Simulation summary

Compound	Symmetry	System	Functional	Mean atomic volume [Å³ per atom]	experimental value
trigonal Al2B6N5P3	P3m1	+1% uniaxial strain along [1-100]	PBEsol	9.3	-
Hg5ZnS2Te4	P3m1	-1% uniaxial strain along [1-100]	PBEsol	30.2	-
hexagonal TiCr2VC2	P63/mmc	-	PET-OMat-S (machine-learned potential)	10.7	-
tetragonal KRb3Li4Te4	I4mm	-0.5% biaxial strain in the (001) plane	r2SCAN	31.9	-
cubic RuAl2	Fm-3m	-	SCAN+rVV10	16.1	-
monoclinic NaSr2Fe2N3	C2/c	-4.5% uniaxial strain along [100]	PBEsol	15.3	-
monoclinic Sn7Ge5Si2	Cm	-	r2SCAN	28.2	-
triclinic C2ClNO	P-1	at 1.5 GPa	r2SCAN+D3(BJ)	15.0	-
tetragonal K2IrCl2Br4	I4/mmm	-	r2SCAN	28.9	-
rhombohedral Cd3ZnS4	R-3m	at 4 GPa	SCAN	18.4	-
monoclinic lutetium dicarbide (LuC2)	C2/m	-	PBEsol	11.9	-
orthorhombic UVC2	Pnma	+0.75% uniaxial strain along [001]	PBEsol	11.6	-
cubic Sr2FeCrSe6	Fm-3m	-	r2SCAN	24.4	-
orthorhombic FeGa2	Fddd	-	r2SCAN	12.8	-
monoclinic Y6Bi5S	C2/m	-	PET-MAD-S 1.6 (machine-learned potential)	29.8	-
monoclinic Ag8Al3Ga3	Pm	Pm order with 58% unlike pairs	PBEsol	16.4	-
Y2ZrIr3	P4/mmm	-	PET-MAD-S 1.6 (machine-learned potential)	19.4	-
rhombohedral LaPdCuLi	R3m	-	HSE06	20.5	-
rhombohedral CS14	R-3m	at 6 GPa	PET-OMat-S+D3(BJ) (machine-learned potential)	19.6	CS14 (R-3m) at ambient pressure: volume 25.30 Å³/atom (diffraction)
tetragonal BaMgPb	P4/nmm	-	N12	33.9	-
triclinic C18H12N4	P-1	at 1.5 GPa	r2SCAN+D3(BJ)	9.5	C18H12N4 (P-1) at ambient pressure: volume 11.19 Å³/atom (295 K, diffraction)
wadsleyite (magnesium orthosilicate)	-	+1.2% biaxial strain in the (001) plane	PET-OMAD-S (machine-learned potential)	9.8	unstrained Mg2SiO4 (Imma): volume 9.63 Å³/atom (diffraction)
rhombohedral LuSiO	R-3m	-	LDA	15.5	-
hexagonal OsO2F4	P61	+1.5% biaxial strain in the (0001) plane	r2SCAN+rVV10+SOC	13.2	-
SrMoFeP2	I-4m2	spins parallel	LDA	17.2	-
VMoPd8	P4/m	-	r2SCAN+rVV10	14.4	-
ZnTe	P63mc	+2% biaxial strain in the (0001) plane	AM05	29.1	unstrained ZnTe (F-43m): volume 28.08 Å³/atom (diffraction)
CaTl2I4	C2/m	-	PBEsol	39.8	-
Ba2LaBiO6	C2/m	-	r2SCAN	17.1	-
trigonal RhTeBr	P3m1	-	LDA	23.5	-
monoclinic YAgSe2	C2/m	-1.5% biaxial strain in the (100) plane	r2SCAN	25.7	-
rhombohedral BaSrLa2N2O2	R3m	R3m order with 10% unlike pairs	HSE06	19.4	-